Within PET-MAD-S 1.6+D3(BJ) (machine-learned potential), Al$_3$In$_2$As$_2$Sb$_3$ [Cm] is found to have a shear modulus (Hill average) of 26.40 GPa, a Young's modulus (Hill average) of 68.12 GPa, a highest zone-centre vibration of the computed cell of 345.3 cm⁻¹, an energy of mixing from In5As2Sb3 and Al5As2Sb3 in the Cm structure of 4.993 meV/atom, a Poisson's ratio (Hill average) of 0.290 and a Vickers hardness (empirical estimate) of 3.987 GPa.

Within PET-OMat-S (machine-learned potential), Mo$_2$As$_2$P [Cm] is found to have a bulk modulus of 106 GPa.

Within HSE06, In$_2$Ga$_3$As$_3$Sb$_2$ [Cm] is found to have a computed smallest direct gap of 0.356 eV.

GdNbO4 [C2/c] was studied in TASK, where its computed widest gap near the Fermi level equals 4.475 eV and its computed gap between filled and empty levels equals 4.475 eV. As measured, GdNbO4 (C2/c) has a band gap of 4.93 eV (monoclinic fergusonite, powder, UV-vis diffuse reflectance).

Neutral antisite Bi on the In sublattice ($\mathrm{Bi_{In}}$) (site 1 of 3) in BiIn$_3$Sb$_2$Te$_9$ [P1] (30-atom cell, from the pure elements) was studied in HSE06+D3(BJ) (remark: doubtful: it includes the strain energy of another functional's geometry), where its defect formation energy equals 0.2 eV.

A neutral As vacancy ($\mathrm{V_{As}}$) (site 1 of 2) in CdHg$_4$As$_2$I$_4$ [P2$_1$] (44-atom cell) was studied in HSE06, where its computed widest gap near the Fermi level equals 1.358 eV and its computed gap between filled and empty levels equals 0.000 eV.

Within r²SCAN+SOC, a neutral B interstitial in TaSnSe2 [P63/mmc] (32-atom cell, from the pure elements) (remark: doubtful: it includes the strain energy of another functional's geometry) is found to have a defect formation energy of 2.4 eV.

La$_2$C$_2$O [C2/c] was studied in PBEsol, where its computed band gap equals 0.0 eV.

A neutral Pd vacancy ($\mathrm{V_{Pd}}$) (site 4 of 4) in Pd$_9$Au$_2$Ag [P4/mmm] (24-atom cell) was studied in HSE06, where its density of states within about 0.4 eV of the Fermi level equals 0.725 states/eV per atom.

Within r2SCAN, Cu$_2$Ni$_5$ [C2/m] (remark: doubtful: two programs disagree under PBEsol) is found to have a density of states within about 0.4 eV of the Fermi level of 1.022 states/eV per atom.

Within LC-ωPBE, Cu2ZnSnSe4 [I-42m] is found to have a computed widest gap near the Fermi level of 5.389 eV and a computed gap between filled and empty levels of 5.389 eV. Experiment gives Cu2ZnSnSe4 (kesterite, I-4) a band gap of 1.05 eV (300 K, direct).

Within HSE06, neutral antisite Fe on the Si sublattice ($\mathrm{Fe_{Si}}$) in ZrFe$_{10}$Si$_2$ [C2/m] (26-atom cell) is found to have a density of states within about 0.4 eV of the Fermi level of 0.387 states/eV per atom, a spin polarisation near the Fermi level of -29.09 %, a net spin moment of the cell of 54.94 μB and a largest spin moment on one atom of 3.135 μB.

Within PBEsol, ScNi$_8$Au$_3$ [R3m] is found to have a lattice constant a of 4.750 Å and a lattice constant c of 23.15 Å.

a (110)-oriented TiAuAl surface [I4mm] (6.2 Å film) was studied in rVV10+SOC, where its work function equals 4.5 eV.

Within SevenNet-l3i5 (machine-learned potential), TaNO [C2/m] is found to have an energy of formation of -1.9 eV/atom.

Within HSE06, a neutral Ni vacancy ($\mathrm{V_{Ni}}$) in Ti$_2$CoNiSi$_2$ [Pmc2$_1$] (24-atom cell, from the pure elements) (remark: doubtful: it includes the strain energy of another functional's geometry) is found to have a defect formation energy of 2.7 eV.

Neutral antisite N on the B sublattice ($\mathrm{N_{B}}$) in CsBC$_4$N$_4$ [I4$_1$/a] (40-atom cell, from the pure elements) was studied in PET-OMat-S+D3(BJ) (machine-learned potential), where its defect formation energy equals 2.4 eV.

A neutral Rh vacancy ($\mathrm{V_{Rh}}$) (site 3 of 3) in La$_2$IrRh$_3$Ga$_4$ [P$\bar{4}$m2] (30-atom cell) was studied in r2SCAN, where its mean outward shift of the defect site's first shell of neighbours equals -0.272 Å and its largest shift of a host atom equals 0.284 Å.

Within PBEsol, a neutral Pd vacancy (site 5 of 5) in MnPd14Ga [P4/mmm] (32-atom cell) (remark: doubtful) is found to have a net spin moment of the cell of 9.572 μB.

A (10-10) film of RbVBr3 (about 13 Å thick) was studied in PBEsol, where its net moment equals 0.6 μB/atom.

Neutral antisite Au on the In sublattice ($\mathrm{Au_{In}}$) in Au$_2$Zn$_2$In [P4/mbm] (30-atom cell) was studied in r2SCAN, where its mean outward shift of the defect site's first shell of neighbours equals -0.077 Å and its largest shift of a host atom equals 0.114 Å.

a (100)-oriented VNi$_2$Ga surface [I4/mmm] (7.8 Å film) was studied in HSE06, where its density of states within about 0.2 eV of the Fermi level equals 0.541 states/eV per atom.

Cr replacing W ($\mathrm{Cr_{W}}$) in MnWN$_2$ [P6$_3$/mmc] (1 in 8) was studied in PBEsol, where its lattice constant a equals 2.813 Å, its lattice constant c equals 10.54 Å, its mean distance from the doped site to its 6 nearest neighbours equals 2.094 Å and its change in volume per atom equals -1.571 %.

Within r2SCAN, a (010)-oriented LaCrS$_3$ surface [Pnma] (3.8 Å film) is found to have a net moment of 0.6 μB/atom.